Compound, Space group, Case, Method, Remark, Result, lab value
Sr2AuZn3, No. 69, -, PBEsol, -, density of electronic states g(E) within roughly 0.4 eV on either side of the Fermi level 0.609 states/eV per atom, -
Zr5Ga2C3, No. 12, "Ge_Ga center, 1 in 6", HSE06, -, density of electronic states g(E) within roughly 0.4 eV on either side of the Fermi level 0.231 states/eV per atom, -
Ga4PSb3, Cm, -, r²SCAN, -, a 7.312 Å; b-axis lattice constant 4.227 Å; cell length c 14.01 Å; density 5.258 g cm⁻³; mean nearest-neighbor separation 2.539 Å; average distance between Ga and its 4 nearest neighbours 2.589 Å, -
Pt2Ni, I4/mmm, "(100) surface, 6.8 Å film", MEAM (force field), -, γ_surf 2.11 J/m², -
ScTaFe4, No. 216, -, AM05, -, density of electronic states g(E) within roughly 0.4 eV on either side of the Fermi level 0.910 states/eV per atom; spin polarisation near the Fermi level -7.29 %; largest local spin magnetic moment μ_spin 1.868 μB, "ScTaFe4 (alloy, P63/mmc): ordered moment = 0.38 μB (for Fe, 1.5 K, neutron powder diffraction)"
Rh5Co (10-10), No. 164, 6.9 Å film, r²SCAN+rVV10, doubtful, WF 4.78 eV, -
La2Ag3CuAl4, No. 115, "Ga_Al center (site 2 of 3), 25% Ga", rSCAN, -, density of electronic states g(E) within roughly 0.4 eV on either side of the Fermi level 0.577 states/eV per atom, -
wurtzite CdS, -, "Ge_Cd center, 1 in 18", r²SCAN, -, computed widest DOS gap near the Fermi level EF 0.989 eV; computed occupied-unoccupied gap 0.989 eV, "undoped CdS (wurtzite, P63mc): band gap = 2.42 eV (at Γ)"